Computed values

Nd2MnIr4As3 (space group #115) by GGA-PBEsol -> density 12.72 g/cm³, mean distance to the nearest neighbour 2.580 Å, lattice constant a 4.136 Å, lattice constant c 10.21 Å, mean distance from the Nd site to its 16 nearest neighbours 3.223 Å
Ti2N2Se (space group P63/mmc) by SevenNet-l3i5 (machine-learned potential) -> lowest optical phonon at the zone centre (negative if imaginary) 57.26 cm⁻¹
KTO (KTaO3) (space group #221) by r²SCAN -> shear modulus (Hill average) 135.0 GPa, Young's modulus (Hill average) 333.6 GPa, elastic constant C11 462.9 GPa, elastic constant C12 84.13 GPa, elastic constant C44 107.3 GPa; vs experiment: shear modulus = 124 GPa, Young's modulus = 316 GPa, C11 = 434.4 GPa (cubic perovskite, single crystal, Brillouin scattering), C12 = 102.7 GPa (cubic perovskite, single crystal, Brillouin scattering), C44 = 107.1 GPa
TiNb5B3 (space group R3) by r²SCAN -> density of states within about 0.2 eV of the Fermi level 0.616 states/eV per atom
Cr3Al2B2 (space group #65) by PET-OMat-S (machine-learned potential) (remark: not the ground state) -> volume 10.7 Å³/atom
CsNa2Sb (space group #225) by MACE-MPA-0 (machine-learned potential) -> longitudinal speed of sound in a polycrystal 2.474 km/s, transverse speed of sound in a polycrystal 1.163 km/s, elastic Debye temperature 121.5 K
Sr4CuAg3Zn2 (space group #8), +2% biaxial strain in the (001) plane, other dimensions held by HSE06 -> density of states within about 0.2 eV of the Fermi level 0.453 states/eV per atom, energy relative to the unstrained cell 4.597 meV/atom, mean in-plane stress, positive in tension 1.230 GPa
RhCu5 (space group #155) by r²SCAN -> volume 12.0 Å³/atom
indium(III) telluride (In2Te3) (space group #109) by GGA-PBEsol -> volume 40.7 Å³/atom; vs experiment: In2Te3 (F-43m): volume = 35.18 Å³/atom (diffraction)
CsRbPtH4 (space group #119) by GGA-PBEsol -> volume 21.9 Å³/atom
HfNb2N (space group #129) by r²SCAN (remark: doubtful: the average over energy may be far from the value at the Fermi level itself, and can even change the other way) -> density of states within about 0.2 eV of the Fermi level 0.768 states/eV per atom
Rb2CuTlF6 (space group #225) by GGA-PBEsol -> volume 16.3 Å³/atom
La4Ti3O12 (space group R-3), +1.6% biaxial strain in the (0001) plane, other dimensions held by HSE06 -> calculated smallest direct gap 4.444 eV; vs experiment: La4Ti3O12 (R-3): optical gap = 3.9 eV (at an unstated temperature, from a diffuse-reflectance Tauc plot, on a powder)
In3GaAs3Bi (space group #8) by r²SCAN -> reflectance at 589 nm 38.48 %, refractive index at 589 nm 3.599, extinction coefficient at 589 nm 1.500, refractive index at 193 nm 1.030, extinction coefficient at 193 nm 2.284
Ti4Ge2SnPb (space group #10) by HSE06 -> volume 19.4 Å³/atom
VMn2GaO6 (space group #146), +1.6% biaxial strain in the (0001) plane by r²SCAN -> density of states within about 0.2 eV of the Fermi level 0.264 states/eV per atom, spin polarisation near the Fermi level 100 %, largest spin moment on one atom 4.168 μB, energy relative to the unstrained cell 5.493 meV/atom, mean in-plane stress, positive in tension 5.551 GPa
LiMgSc8Au2Zn4 (space group P2/m) by PET-OMat-S (machine-learned potential) -> bulk modulus 69 GPa
BiAsSe3 (space group #11) by evGW@r2SCAN -> calculated band gap 0.89 eV
Ca3GeSe4 (space group #123), on the lattice of Ca3SnSe4 by GGA-PBEsol -> shear modulus (Hill average) 31.29 GPa, Young's modulus (Hill average) 76.02 GPa, elastic constant C11 86.93 GPa, elastic constant C12 31.82 GPa, elastic constant C13 15.44 GPa
C7H4Cl2Se (space group #11) by r2SCAN+D3(BJ)-ATM (remark: doubtful) -> static permittivity 5.0
Y2Os2CGe2 (space group C2/m) by r²SCAN -> density 9.664 g/cm³, mean distance to the nearest neighbour 2.268 Å, lattice constant a 11.03 Å, lattice constant b 4.130 Å, lattice constant c 6.870 Å, β of the conventional cell 128.2 °
Zr4CrAlN2 (space group #187) by MACE-MPA-0 (machine-learned potential) -> volume 16.3 Å³/atom
Ta2B (space group I4/mcm) by LDA -> density of states within about 0.2 eV of the Fermi level 0.474 states/eV per atom
Pb2BeCd3Se6 (space group #156) by GGA-PBEsol -> mean electron mass 0.60 m_e
C7H11NO4 (space group #4) by r2SCAN+D3(BJ) -> calculated smallest direct gap 5.122 eV
zirconium monosulfide (ZrS) (space group #194) by GGA-PBEsol -> calculated band gap 0.00 eV; vs experiment: ZrS (NaCl type, Fm-3m): band gap = 0 eV (a metal, no gap)
GeSi4 (space group #141) by r²SCAN -> calculated band gap 0.66 eV; vs experiment: Si0.8Ge0.2 (alloy, amorphous): optical gap = 1.62 eV (film, hydrogenated (a-Si1-xGex:H), glow discharge)
C8H16N2O8S2 (space group #2), at 2 GPa by r2SCAN+D3(BJ) -> change in volume -6.765 %
D022-TiNi3 by LDA (remark: doubtful: it includes the strain energy of another functional's geometry) -> energy relative to the P63/mmc structure 67.61 meV/atom
TaS2 (space group R-3m), at 0.5 GPa by r2SCAN+D3(BJ) -> lattice constant a 3.357 Å, lattice constant c 35.59 Å, density 7.030 g/cm³, mean distance to the nearest neighbour 2.463 Å, shortest distance from Ta to its first shell of neighbours 2.462 Å, longest distance from Ta to its first shell of neighbours 2.463 Å; vs experiment: TaS2 (phase not stated) at ambient pressure: density = 6.86 g/cm³; TaS2 (γ, C19 type, R-3m) at ambient pressure: a = 3.32 Å (X-ray diffraction)
Ti4CoAu8Al3 (space group #123), at 8 GPa by HLE17 -> density of states within about 0.4 eV of the Fermi level 0.616 states/eV per atom, spin polarisation near the Fermi level -2.22 %, largest spin moment on one atom 1.876 μB
Pd8Sn3Pb (space group Pm), -2% uniaxial strain along [100] by r²SCAN -> longest distance from Pd to its first shell of neighbours 3.269 Å